Calculated properties

Experiment gives unstrained CuPt7 (Fm-3m) a volume of 14.77 Å³/atom (diffraction).
Task: estimate the EAM (force field) result for CuPt7 (No. 225) (ε_[110] = +0.5%, uniaxial).
Answer: V/N 14.5 A^3/atom

Task: estimate the PBE result for TaNb3O8 (C2/m) (at 5 GPa).
Answer: computed band gap Eg 0.00 eV

Q: What does r²SCAN+D3(BJ) give for In8Te3Se3S2 (No. 6) (+2% (001) biaxial strain, out-of-plane dimension fixed)?
A: The computed band gap Eg is 0.46 eV.

Q: What does PBE give for HfZrTi2O8 (I-4) (+2.4% biaxial strain in the (001) plane)?
A: The V/N is 11.2 A^3/atom.

Task: estimate the PBE result for Mo2Cu (No. 225).
Answer: E_form 0.95 eV atom⁻¹

Task: estimate the PET-OMAD-S+D3(BJ) (machine-learned potential) result for HgZnS2 (P-3m1).
Answer: E_form -0.39 eV atom⁻¹

Task: estimate the PBEsol result for ScAlIn2N4 (No. 10) (+1% equibiaxial strain in (001)).
Answer: computed direct band gap 1.249 eV

Task: estimate the PBE result for Sc2Hf5ZrN2 (No. 38) (-1.5% equibiaxial strain in (100)).
Answer: density of states within about 0.2 eV of the Fermi energy 0.648 states/eV per atom, energy relative to the unstrained structure 7.000 meV per atom and mean in-plane stress (negative in compression) -4.085 GPa